According to PET-MAD-S 1.6 (machine-learned potential), Ta5VSn6 (space group C2/m) has a Hill shear modulus of 67.78 GPa, a Young's modulus (Voigt–Reuss–Hill average) of 170.5 GPa, a maximum phonon frequency at Γ (simulation cell) of 262.0 1/cm, an enthalpy of mixing ΔH_mix from the P6/mmm end members VSn and TaSn of 17.04 meV atom⁻¹, a polycrystalline Poisson's ratio ν (Hill average) of 0.258 and a vL (polycrystal) of 4.499 km s⁻¹.

According to r2SCAN, Ba3SrNb2O9 (space group P-3m1) (under biaxial strain of +1.2% in the (0001) plane) has a lowest optical phonon frequency at Γ (imaginary shown as negative) of -90.06 1/cm, a one-third of the trace of the high-frequency dielectric tensor of 4.243, an orientationally averaged refractive index in the long-wavelength limit of 2.060 and a signed birefringence (nε − nω) of -0.080.

According to PBEsol+DMFT, defect chalcopyrite MnGa2S4 has a largest long-lived d-shell local moment in the paramagnetic state of 4.802 Bohr magnetons and a highest instantaneous on-site magnetic moment of the d electrons of 4.823 Bohr magnetons.

According to PET-OMat-S (machine-learned potential), hexagonal perovskite Ba5Ta4O15 (+1.6% [1-100] uniaxial strain) has an elastic strain energy of 2.016 meV atom⁻¹ and a σ_uniaxial (tensile > 0) of 2.644 GPa.

According to r²SCAN-L, PCl3 (space group P-1) has an electron effective mass m* of 1.06 mₑ.

According to GW (G0W0@PBEsol), BeSO4 (space group I-4) (at 3 GPa) has a calculated direct band gap of 10.93 eV.

At the LDA level, MoAl2 (space group Cmmm) (using the TaAl2 cell parameters) shows a density of electronic states g(E) within roughly 0.2 eV on either side of the Fermi level of 0.823 states/eV per atom.

At the PBEsol level, Ti2ZnSn (space group P4/mmm) shows an enthalpy of formation of -0.34 eV/atom.

At the r2SCAN level, ordered W0.25Mo0.75N (space group Pmm2) shows an average volume per atom of 10.1 Å³/atom.

At the vdW-DF3-opt2 level, cyclohexaselenium (Se) (8 GPa) (remark: without LO-TO splitting) shows an ω_max(Γ) of 196 1/cm. Experiment gives Se (trigonal, P3121) at ambient pressure a highest zone-centre phonon of 233 cm⁻¹ (vibrational spectroscopy).

According to SCAN, Ta5VCN2 (space group P3m1) has an enthalpy of formation of -0.79 eV/atom.

According to PBEsol, Sr6S5Te (space group C2/m) has a lowest optical phonon frequency at Γ (imaginary shown as negative) of 79.42 1/cm, a one-third of the trace of the high-frequency dielectric tensor of 5.127 and an orientationally averaged refractive index in the long-wavelength limit of 2.264.

At the MS1 level, AlNbO4 (space group P21212) shows a reciprocal of the direction-averaged inverse hole effective mass of 1.594 mₑ.

According to r²SCAN+SOC, CuAlSnTe4 (space group I-4) has an enthalpy of formation of -0.32 eV/atom.

According to PBEsol, LiYTeSe (space group R3m) (remark: without LO-TO splitting) has an ω_max(Γ) of 247 1/cm.

At the AM05 level, Ca2NiPt3 (space group R-3m) shows an enthalpy of formation of -0.76 eV/atom.

At the PBEsol level, Pd5Ge (space group C2/m) shows an average volume per atom of 14.6 Å³/atom.

At the PBEsol level, MnFeB2 (space group Imm2) shows an average volume per atom of 8.3 Å³/atom.

At the optB86b-vdW level, CsNaIn2Si2 (space group P4mm) shows a density of electronic states g(E) within roughly 0.2 eV on either side of the Fermi level of 0.180 states/eV per atom.

According to optB86b-vdW, BaSrPdZn (space group R3m) (using the BaSrPdAl cell parameters) has a density of electronic states g(E) within roughly 0.2 eV on either side of the Fermi level of 0.718 states/eV per atom.

According to RPA@r²SCAN, NbAl (space group Cmmm) has an enthalpy of formation of -0.33 eV/atom.

According to PBEsol, In2Al3GaAs4Sb2 (space group Cm) has a vL (polycrystal) of 4.503 km s⁻¹, a transverse elastic wave velocity in the polycrystal of 2.496 km s⁻¹ and a Debye temperature from elastic wave velocities of 277.6 K.

At the HSE06 level, ZrMoC2 (space group P63/mmc) shows an average volume per atom of 11.2 Å³/atom.

At the vdW-DF3-opt1 level, bcc Na (under biaxial strain of -2.25% in the (111) plane) shows an in-plane ρλ product of 13.50 10⁻¹⁶ Ω m², a c-axis resistivity–mean free path product of 13.53 10⁻¹⁶ Ω m² and an average of the two in-plane principal stresses (tension taken as positive) of -0.399 GPa.

At the PBEsol level, Rb2LaYO4 (space group P2/m) shows a reciprocal of the direction-averaged inverse hole effective mass of 1.076 mₑ, a Hill shear modulus of 43.03 GPa, a Young's modulus (Voigt–Reuss–Hill average) of 109.2 GPa, a maximum phonon frequency at Γ (simulation cell) of 474.1 1/cm, a polycrystalline Poisson's ratio ν (Hill average) of 0.269 and a vL (polycrystal) of 5.054 km s⁻¹.

According to LDA, HfSnSSe3 (space group P3m1) (1.5 GPa) has a calculated direct band gap of 0.861 eV.

According to HSE12s, MgMoRh2 (space group P4/mmm) has a calculated VBM–CBM gap of 0.00 eV.

According to MACE-MPA-0 (machine-learned potential), Sn2TiO4 (space group P-3m1) has an elastic stiffness coefficient c44 of 23.14 GPa, a polycrystalline Poisson's ratio ν (Hill average) of 0.361, a vL (polycrystal) of 4.373 km s⁻¹, a transverse elastic wave velocity in the polycrystal of 2.037 km s⁻¹ and a Debye temperature from elastic wave velocities of 264.2 K.

According to rev-vdW-DF2, BaIn2TeSe3 (space group C2) (under biaxial strain of -2% in the (100) plane) has a calculated direct band gap of 1.517 eV.

According to r2SCAN, GaAl2As3 (space group C2221) (remark: doubtful) has an electron effective mass m* of 0.35 mₑ.

At the PBEsol level, V4Ru6ZnIn (space group I4/mmm) shows an average volume per atom of 13.7 Å³/atom.

According to PBEsol, Be3ZnSeTe3 (space group Pm) (under biaxial strain of -2% in the (100) plane) has an average volume per atom of 21.5 Å³/atom.